- ScTaFe3Pt3 in P-4m2, +2% biaxial strain in the (001) plane: AM05 net spin moment 0.71 Bohr magnetons per atom
- BiFe2AlO6 in R3, -1.6% biaxial strain in the (0001) plane: SCAN net spin moment 0.00 Bohr magnetons per atom
- Cr3Se4, sheet: PW91 net spin moment 1.42 Bohr magnetons per atom
- Fe4CoPtNi4 in Pm, +4.5% biaxial strain in the (001) plane: DFT (PBE) net spin moment 1.58 Bohr magnetons per atom
- orthorhombic Pb$_2$FeNbO$_6$ in Pmm2, #25, spins ferromagnetic: LDA+U net spin moment 0.50 Bohr magnetons per atom
- monoclinic LiMnSeTe in Cm, #8, +1.5% uniaxial strain along [100]: DFT (PBE) net spin moment 0.00 Bohr magnetons per atom
- Li2CoMn3O8 in R3m, +1% biaxial strain in the (0001) plane: DFT (PBEsol) net spin moment 0.43 Bohr magnetons per atom
- tetragonal MnPtNi$_6$ in P4/mmm, #123: vdW-DF-C09 net spin moment 0.77 Bohr magnetons per atom
- L10 NiFe in P4/mmm, at 20 GPa: DFT (PBE) net spin moment 1.54 Bohr magnetons per atom; vs observed: Fe0.5Ni0.5 (alloy, Fm-3m) at ambient pressure: saturation moment per atom 1.69 μB (experimental value quoted from Swartzendruber et al.)
- half-Heusler GdPtBi: r2SCAN meta-GGA net spin moment 2.34 Bohr magnetons per atom; vs observed: saturation moment per atom 2.167 μB (single crystal, in a saturating field, 1.4 K, high-field magnetisation)
- cubic BaSrFeBiO$_6$ in F$\bar{4}$3m, #216: DFT (PBE) (remark: not the ground state) net spin moment 0.30 Bohr magnetons per atom
- rhombohedral BiCr$_2$SbO$_6$ in R3, #146: r2SCAN meta-GGA net spin moment 0.60 Bohr magnetons per atom
- monoclinic K$_2$Fe$_3$O$_4$ in C2/c, #15: r2SCAN meta-GGA net spin moment 0.00 Bohr magnetons per atom
- orthorhombic Nb$_2$WVO$_8$ in Cmm2, #35: r2SCAN meta-GGA (remark: not the ground state) net spin moment 0.23 Bohr magnetons per atom
- tetragonal BaFe$_2$PbO$_6$ in P4/mmm, #123, -2.4% biaxial strain in the (001) plane: DFT (PBE) net spin moment 0.69 Bohr magnetons per atom
- TaMnB2 in Amm2: DFT (PBEsol) net spin moment 0.42 Bohr magnetons per atom